Computed values

Calculations on orthorhombic tantalum vanadium niobium silicide (TaV2NbSi4) in Pmmm (under an applied pressure of 4 GPa) with PW91 yield a near-Fermi-level density of states (DOS, window half-width ≈ 0.2 eV) of 0.623 states/eV per atom.

With SevenNet-l3i5 (machine-learned potential), we obtain for ZrN in P63/mmc (-1% uniaxial strain along [1-100]) an atomic volume of 12.2 Å³ per atom. Measurements on unstrained ZrN (Fm-3m) find a volume of 11.99 Å³/atom (diffraction).

Calculations on orthorhombic thallium copper bromide (TlCu2Br3) in Cmcm with MACE-MPA-0 (machine-learned potential) yield an atomic volume of 29.2 Å³ per atom.

Calculations on orthorhombic tantalum titanium silicide (Ta2TiSi6) in C222 (-1% [010] uniaxial strain) with MACE-MPA-0 (machine-learned potential) yield a strain energy per atom of 1.623 meV per atom and a stress along the uniaxial loading direction (positive for tension) of -3.653 GPa.

With PET-OMat-S+D3(BJ) (machine-learned potential), we obtain for monoclinic Ga2Cu2S3Se in Pc a G_Hill of 33.04 GPa, an isotropic Young's modulus in the Voigt–Reuss–Hill (VRH) scheme of 87.20 GPa, a highest Γ-point phonon frequency of the simulation cell of 353.0 1/cm and an energy measured from that of the C2 ordering with an unlike-pair fraction of 50% of 1.194 meV per atom.

With PBE, we obtain for hcp Ru in P63/mmc (remark: doubtful) a near-Fermi-level density of states (DOS, window half-width ≈ 0.2 eV) of 0.775 states/eV per atom.

With PBEsol, we obtain for orthorhombic Ti4CN3 in Cmmm (+0.8% (010) biaxial strain) a near-Fermi-level density of states (DOS, window half-width ≈ 0.2 eV) of 0.362 states/eV per atom, a strain energy per atom of 2.465 meV per atom and an average in-plane stress (σxx + σyy)/2 (tensile > 0) of 5.313 GPa.

With PBEsol, we obtain for rhombohedral Ag-Cu-Sn compound AgCu2Sn in R-3m (under an applied pressure of 3 GPa) a calculated energy band gap of 0.00 eV.